{"formula": "trigonal Pb3SSe2", "sg": "P-3m1", "xc": "LDA", "bulk modulus [GPa]": 61}
{"formula": "NaMgBi", "sg": "P4/nmm", "xc": "PET-OMAD-S (machine-learned potential)", "bulk modulus [GPa]": 24}
{"formula": "cubic CsPbBr3", "sg": "Pm-3m", "experimental value": "CsPbBr3 (orthorhombic perovskite, Pnma): bulk modulus = 17.5 GPa (300 K, high-pressure synchrotron powder XRD)", "xc": "LDA", "bulk modulus [GPa]": 25}
{"formula": "Pd", "experimental value": "bulk modulus = 193 GPa (fcc, 298 K, from elastic constants)", "xc": "revPBE", "bulk modulus [GPa]": 154}
{"formula": "trigonal AuGaS2", "sg": "P3m1", "xc": "MACE-MPA-0 (machine-learned potential)", "bulk modulus [GPa]": 59}
{"formula": "monoclinic Ga2Al2NP3", "sg": "Cm", "xc": "PET-MAD-S 1.6 (machine-learned potential)", "bulk modulus [GPa]": 99}
{"formula": "InI", "sg": "Pm-3m", "xc": "PET-MAD-S 1.6 (machine-learned potential)", "bulk modulus [GPa]": 19}
{"formula": "tetragonal CeFeIrP2", "sg": "I-4m2", "xc": "PET-OMat-S (machine-learned potential)", "bulk modulus [GPa]": 99}